DFT results

crystal; space group; case; observed; functional; result
GaAlO₃; R3c, rhombohedral; -3% biaxial strain in the (0001) plane; -; DFT-PBE; "a 4.791 Å; unit cell dimension c 13.59 Å; crystal density 5.335 g/cm³; average nearest-neighbour interatomic distance 1.871 Å; minimum first-shell distance around O 1.862 Å; longest O–X distance (X = first-shell neighbor) 2.087 Å"
Ti₂TaCu₃; P3m1, trigonal; at 5 GPa; -; DFT-PBEsol; "a 2.704 Å; unit cell dimension c 13.22 Å; crystal density 9.268 g/cm³; average nearest-neighbour interatomic distance 2.626 Å; minimum first-shell distance around Ti 2.652 Å; longest Ti–X distance (X = first-shell neighbor) 2.951 Å"
Hf2GeSiO8; Pm; -; -; DFT-PBEsol; "a 4.525 Å; lattice constant b 3.024 Å; unit cell dimension c 9.182 Å; crystal density 7.739 g/cm³; average nearest-neighbour interatomic distance 1.900 Å; conventional-cell β 90.49 deg"
ordered Na₀.₅Li₀.₅Te; P6₃/mmc, hexagonal; -; -; DFT-PBE; "a 4.793 Å; unit cell dimension c 11.95 Å; crystal density 3.982 g/cm³; average nearest-neighbour interatomic distance 2.979 Å"
MnPS₃; C2/m, monoclinic; -1% biaxial strain in the (001) plane; MnPS3 (C2/m): a = 6.083, b = 10.534, c = 6.801 Å (powder XRD refinement, on the paper's own axes); rev-vdW-DF2; "a 5.934 Å; lattice constant b 10.29 Å; unit cell dimension c 6.714 Å; crystal density 3.084 g/cm³; average nearest-neighbour interatomic distance 2.143 Å; minimum first-shell distance around P 2.039 Å"
HfZr₂Ti₃N₆; C2/m, monoclinic; -1.5% biaxial strain in the (001) plane; -; DFT (r2SCAN); "a 9.747 Å; lattice constant b 4.365 Å; unit cell dimension c 6.313 Å; crystal density 7.661 g/cm³; average nearest-neighbour interatomic distance 2.178 Å; minimum first-shell distance around N 2.165 Å"
HfZr₂TaN₄; P3m1, trigonal; -0.5% biaxial strain in the (0001) plane; -; DFT-PBE; "a 3.105 Å; unit cell dimension c 22.13 Å; crystal density 10.75 g/cm³; average nearest-neighbour interatomic distance 2.244 Å; minimum first-shell distance around N 2.220 Å; longest N–X distance (X = first-shell neighbor) 2.325 Å"
CsFeRhF₆; Imma, orthorhombic; -; -; PBE+U; "a 7.485 Å; lattice constant b 7.485 Å; unit cell dimension c 10.83 Å"